Simulation summary

Ag₂BaS₂Se₂Si (Fmm2)
functional: r2SCAN+rVV10
volume per atom: 24.1 Å3/atom

beta-Br₃Sb
functional: r2SCAN+rVV10
volume per atom: 33.2 Å3/atom
expt.: volume = 34.31 Å³/atom (diffraction)

C6H20CuMnO16 (P-1)
functional: r2SCAN+U+rVV10
volume per atom: 8.4 Å3/atom
expt.: volume = 8.78 Å³/atom (293 K, diffraction)

GaPt₂RhSn₂Y₃ (Amm2)
functional: DFT-r2SCAN
volume per atom: 20.7 Å3/atom